Calculated properties

Crystal	Symmetry	Case	Functional	Calculated E$_g$ [eV]	measured
beta-Ga$_2$Se$_3$	Cc	-	r2SCANh	2.21	band gap 2.04 eV (β, 77 K, indirect, electroabsorption)
RuSe2	Pa-3	-	PBE0	2.18	optical gap 1.0 eV (pyrite, polycrystal)
α-AgGaO2	R-3m	-	PBE0	2.74	band gap 2.5 eV (3-layer polytype, powder, diffuse reflectance)
bütschliite K$_2$Ca(CO$_3$)$_2$	-	-	HSE06+D3	6.41	-
rock-salt CaTe	Fm-3m	-	HSE06+D3	2.13	optical gap 4.1 eV
PbO	P4/nmm	-	PBE	1.82	band gap 1.9 eV (tetragonal, indirect)
defect chalcopyrite HgGa$_2$Se$_4$	I$\bar{4}$	using the r2SCAN-rVV10 relaxed structure	G0W0@HSE06	2.32	band gap 1.95 eV (300 K, unpolarized, optical absorption)
Cs$_2$ZnGe$_3$Te$_8$	P2$_1$2$_1$2$_1$	-	r2SCANh	1.31	band gap 1.07 eV (orthorhombic)
marcasite-type OsAs$_2$	-	-	HSE06	1.29	optical gap 0.9 eV (300 K, direct)
Mn3Ta2O8	I41/a	on the r2SCAN+U structure	CAM-B3LYP	6.95	-
orthorhombic BeSiN$_2$	-	-	PBE0	7.25	-
ThOS	P4/nmm	-	HSEsol	1.83	band gap 2.22 eV (single crystal, single-crystal optical absorption)
Li$_2$PbGeS$_4$	I$\bar{4}$2m	r2SCAN-optimized structure	HSE06	3.07	band gap 2.41 eV (tetragonal)
Th$_2$Se$_5$	Pbcn	r2SCAN-optimized structure	CAM-B3LYP	3.59	-
K$_2$CuIn$_3$Se$_6$	C2/c	using the r2SCAN-rVV10 relaxed structure	DD-r2SCANH with spin-orbit coupling	2.18	-
anduoite (RuAs$_2$)	-	r2SCAN-optimized structure	r2SCANh	1.01	optical gap 0.8 eV (powder, 295 K, approximate, diffuse reflectance)
tetragonal SrWO$_4$	-	-	HSE06	6.18	-
CsCu$_2$I$_3$	Cmcm	using the r2SCAN-rVV10 relaxed structure	CAM-B3LYP	6.00	-
Ba$_2$HgS$_5$	Pnma	-	vdW-DF2	1.43	-
BaTiSi$_3$O$_9$	P$\bar{6}$c2	-	PBE+D3	3.23	-
yttrium gallium garnet (Y$_3$Ga$_5$O$_{12}$)	-	-	BLYP	3.29	band gap 6.6 eV (garnet, 298 K)
K2Cd(CN)4	Fd-3m	-	AM05	6.02	-
RbSb	P2$_1$2$_1$2$_1$	using the r2SCAN-rVV10 relaxed structure	G0W0@HSE06	1.56	band gap 0.88 eV
topaz-OH (Al$_2$SiO$_4$(OH)$_2$)	Pnma	-	HSEsol	7.56	-